crystal  space group  case  functional  calculated band gap [eV]  measured
ScPd2In7  I4/mmm  -  DFT (PBEsol)  0.00  -
ordered La2Te2.75S0.25  C2  -  hybrid DFT (HSE06)  1.69  -
Li2CaAg2P2(10-11) slab  R-3m  7.3-Å-thick slab  hybrid DFT (HSE06)  0.96  -
ordered Zr4Zn0.5Cd1.5O  P1  -  HSE12s  0.00  -
AgZnAsO4(100) slab  I-4  7.5-Å-thick slab  r2SCAN+rVV10  1.58  -
Ca2RuZn6  P-3m1  -  PBEsol+DMFT  0.00  -
TlAuI6  C2/m  -  DFT (r2SCAN)  1.13  -
FeCu2Co2Pt4  Cm  -  PBEsol+DMFT  0.00  -
Ti5In2As  Fmmm  -  hybrid DFT (HSE06)  0.00  -
ordered In0.5Ga0.25Al0.25Te(100) slab  C2  17.6-Å-thick slab  vdW-DF2  0.92  -
AcHO2  P21  (100) surface, 17.0 Å film  hybrid DFT (HSE06)  4.32  -
YRhPO  P4/nmm  -  hybrid DFT (HSE06)  0.00  -
Sr4Pb4S4TeSe3  R3m  -  OFR2  1.78  -
Zr2InN  P63/mmc  -  HSEsol  0.00  -
Ti3Zn2N(001) slab  P4_132  8.4-Å-thick slab  hybrid DFT (HSE06)  0.00  -
KNaZnO2(001) slab  C2/c  4.4-Å-thick slab  DFT (PBEsol)  1.89  -
NiCu2Zn3(10-10) slab  P-3m1  3.5-Å-thick slab  hybrid DFT (HSE06)  0.00  -
scheelite-type RbReO4(001) slab  -  9.7-Å-thick slab  BEEF-vdW  4.47  -
Sc8CdAg3  C2/m  -  DFT (r2SCAN)  0.00  -
ordered Mg0.25Hg0.75Te(11-20) slab  R3m  11.5-Å-thick slab  hybrid DFT (HSE06)  1.36  -
MgYAl4  Immm  -  DFT (PBEsol)  0.00  -
D022 WNi3(100) slab  -  7.1-Å-thick slab  hybrid DFT (HSE06)  0.00  -
WFePt2(100) slab  I4/mmm  5.7-Å-thick slab  hybrid DFT (HSE06)  0.00  -
Mg3Ir2Ag  P4/mmm  (110) surface, 11.2 Å film  hybrid DFT (HSE06)  0.00  -
LaScO3  P-6m2  -  hybrid DFT (HSE06)  2.88  LaScO3 (Pnma): band gap 6.0 eV (onset of optical conductivity)
Cs2Cd2OSe2(010) slab  C2/m  4.3-Å-thick slab  hybrid DFT (HSE06)  2.34  -
Y2Ni3Cu(10-10) slab  P6_3/mmc  8.8-Å-thick slab  hybrid DFT (HSE06)  0.00  -
In2Ga2P3As  Cm  (010) surface, 6.0 Å film  hybrid DFT (HSE06)  1.75  -
RuCo2CuAl4  I4/mmm  (100) surface, 7.9 Å film  HSE03  0.00  -
Co3Zn2Ge2  -  (0001)-oriented film, ≈13-Å-thick layer with the outermost Zn substituted by Hg, indices in the ordered crystal's lattice basis  vdW-DF2  0.00  -
Ir4SnPb3  Imm2  -  BEEF-vdW  0.00  -
LaRhAsF  P4/nmm  -  HISS  0.00  -